First-principles data

When Ti<sub>5</sub>Al<sub>2</sub>C<sub>3</sub> MAX phase is calculated with r2SCAN meta-GGA, the unit cell dimension a is 3.067 Å and the unit cell dimension c is 48.49 Å. Measurements on it find a = 3.064, c = 48.23 Å (powder, X-ray diffraction). When Zr replacing Al in chalcopyrite silver aluminum selenide (1-in-10 replacement) is calculated with HSE06 hybrid DFT, the unit cell dimension a is 6.006 Å, the unit cell dimension c is 11.17 Å, the avg. dopant–NN distance (4 neighbors) is 2.600 Å and the volume change per atom is 1.573 %. When SnGe<sub>2</sub>Si<sub>9</sub> in Cm, no. 8 is calculated with r2SCAN meta-GGA, the unit cell dimension a is 17.19 Å, the unit-cell edge length b is 3.936 Å and the unit cell dimension c is 7.874 Å. When Hf replacing Zr (site 1 of 3) in Zr<sub>10</sub>Si<sub>7</sub> in P-31m, no. 162 (1-in-30 replacement) is calculated with r2SCAN meta-GGA, the unit cell dimension a is 8.097 Å, the unit cell dimension c is 5.663 Å, the avg. dopant–NN distance (8 neighbors) is 2.847 Å and the volume change per atom is -0.155 %. When CsICl6 in R-3m is calculated with HSE06 hybrid DFT, the unit cell dimension a is 10.39 Å, the unit cell dimension c is 9.106 Å, the mass density is 2.765 g/cc, the mean distance to the closest neighbouring atom is 2.627 Å and the shortest interatomic contact is 2.476 Å. We ran r2SCAN meta-GGA on Pb substituting for In (site 4 of 7) in In7P2Sb5 in Cm (1 in 21) and found that its unit cell dimension a is 7.830 Å, its unit-cell edge length b is 4.522 Å, its unit cell dimension c is 25.98 Å, its avg. dopant–NN distance (4 neighbors) is 2.927 Å and its volume change per atom is 0.856 %. When Sb replacing S (6-fold site) in CsAgS<sub>3</sub> in C2/c, no. 15 (1-in-24 replacement) is calculated with r2SCAN meta-GGA, the unit cell dimension a is 6.165 Å, the unit-cell edge length b is 13.45 Å, the unit cell dimension c is 7.663 Å, the avg. dopant–NN distance (2 neighbors) is 2.431 Å and the volume change per atom is 2.126 %. We ran r2SCAN meta-GGA on monocalcium aluminate (CaAl<sub>2</sub>O<sub>4</sub>) in P2<sub>1</sub>/m, no. 11 and found that its unit cell dimension a is 5.562 Å, its unit-cell edge length b is 3.758 Å and its unit cell dimension c is 7.065 Å. Experiment gives it a = 5.556, b = 3.763, c = 7.056 Å (on the paper's own axes).